{"formula": "rock-salt NbN", "case": "under an applied pressure of 8 GPa", "xc": "DFT (PBE)", "remark": "without LO-TO splitting", "highest zone-center phonon frequency [cm-1]": 407}
{"formula": "TiO2", "sg": "P3221", "case": "+1.6% biaxial strain in the (0001) plane, other dimensions held", "observed": "unstrained TiO2 (rutile, P42/mnm): highest zone-centre phonon 826 cm⁻¹ (Raman)", "xc": "rev-vdW-DF2", "remark": "without LO-TO splitting", "highest zone-center phonon frequency [cm-1]": 934}
{"formula": "copper gallium scandium oxide Cu₂GaScO₄", "sg": "P3̄m1, #164", "case": "with the lattice vectors of Cu₂GaAlO₄", "xc": "DFT (PBEsol)", "remark": "without LO-TO splitting", "highest zone-center phonon frequency [cm-1]": 836}
{"formula": "WSSe", "sg": "P-3m1", "case": "+2.4% uniaxial strain along [1-100], other dimensions held", "observed": "WSSe (P3m1): highest zone-centre phonon 422 cm⁻¹ (film, 1 layer, 10 K, Raman)", "xc": "PET-MAD-S 1.6+D3(BJ) (machine-learned potential)", "remark": "without LO-TO splitting", "highest zone-center phonon frequency [cm-1]": 412}
{"formula": "hcp Mg", "observed": "highest zone-centre phonon 7.23 THz, or 241 cm⁻¹ (hcp, 290 K, Γ3+ mode, from force-constant fit to measured phonon data)", "xc": "PET-OMat-S (machine-learned potential)", "remark": "without LO-TO splitting", "highest zone-center phonon frequency [cm-1]": 245}
{"formula": "wurtzite AlN", "sg": "P63mc", "case": "-0.75% biaxial strain in the (0001) plane", "observed": "AlN (F-43m): highest zone-centre phonon 646 cm⁻¹ (film, infrared spectroscopic ellipsometry)", "xc": "DFT (PBE)", "remark": "without LO-TO splitting", "highest zone-center phonon frequency [cm-1]": 714}
{"formula": "zirconium silicide ZrSi₂", "sg": "Fddd, #70", "case": "with the lattice vectors of TaSi₂", "xc": "CHGNet 0.3.0 (machine-learned potential)", "remark": "without LO-TO splitting", "highest zone-center phonon frequency [cm-1]": 400}
{"formula": "tungsten molybdenum selenide W₂MoSe₉", "sg": "Cmmm, #65", "xc": "PET-MAD-S 1.6 (machine-learned potential)", "remark": "without LO-TO splitting", "highest zone-center phonon frequency [cm-1]": 268}
{"formula": "tantalum phosphide TaP", "sg": "I4₁md, #109", "observed": "highest zone-centre phonon 411 cm⁻¹ (single crystal, Raman at room temperature)", "xc": "rev-vdW-DF2", "remark": "without LO-TO splitting", "highest zone-center phonon frequency [cm-1]": 407}
{"formula": "hafnium zirconium oxide HfZrO₄", "sg": "I4₁/a, #88", "xc": "DFT (PBEsol)", "remark": "without LO-TO splitting", "highest zone-center phonon frequency [cm-1]": 699}
{"formula": "Ag3Cu3Sn2", "sg": "Pmm2", "xc": "DFT-LDA", "remark": "without LO-TO splitting", "highest zone-center phonon frequency [cm-1]": 196}
{"formula": "tantalum niobium tungsten carbide Ta₂NbWC₄", "sg": "R3m, #160", "xc": "PET-MAD-S 1.6 (machine-learned potential)", "remark": "without LO-TO splitting", "highest zone-center phonon frequency [cm-1]": 642}
{"formula": "diamond cubic Si", "sg": "Fd-3m", "observed": "highest zone-centre phonon 520 cm⁻¹ (diamond cubic, single crystal, micro-Raman)", "xc": "DFT (PBE)", "remark": "without LO-TO splitting", "highest zone-center phonon frequency [cm-1]": 502}
{"formula": "Na2O", "sg": "Pn-3m", "case": "on the lattice of Ag2O", "xc": "PET-OMAD-S (machine-learned potential)", "remark": "without LO-TO splitting", "highest zone-center phonon frequency [cm-1]": 594}
{"formula": "tungsten tin sulfide WSnS₄", "sg": "P6̄m2, #187", "xc": "rev-vdW-DF2", "remark": "without LO-TO splitting", "highest zone-center phonon frequency [cm-1]": 397}
{"formula": "niobium nickel aluminum silicide Nb₈Ni₂AlSi", "sg": "P422, #89", "xc": "PET-OMat-S (machine-learned potential)", "remark": "without LO-TO splitting", "highest zone-center phonon frequency [cm-1]": 462}